Calculated properties

formula, space group, system, method, volume [Å³ per atom], expt.
MnSe, R-3m, -, DFT-PBE, 19.7, MnSe (P63mc): volume 24.70 Å³/atom (diffraction)
3C-SiC, F-43m, uniaxial [001] strain of +2.4%, EDIP (force field), 10.5, unstrained SiC (F-43m): volume 10.35 Å³/atom (diffraction)
LiCuS, P42/mmc, -, PET-OMat-S (machine-learned potential), 14.4, -
monoclinic Ga5AlAs6, Cm, -, GFN1-xTB (tight binding), 23.6, -
monoclinic HfTiSi2, P21/m, uniaxial [100] strain of -2.4%, DFT-PBE, 15.9, -
cubic NiCuAl, F-43m, -, DFT-PBE, 14.5, -
monoclinic CrFe2As6, P2/m, -, DFT-PBE, 15.9, -
monoclinic GeMoS3, P21/m, -, DFT-PBEsol, 18.0, -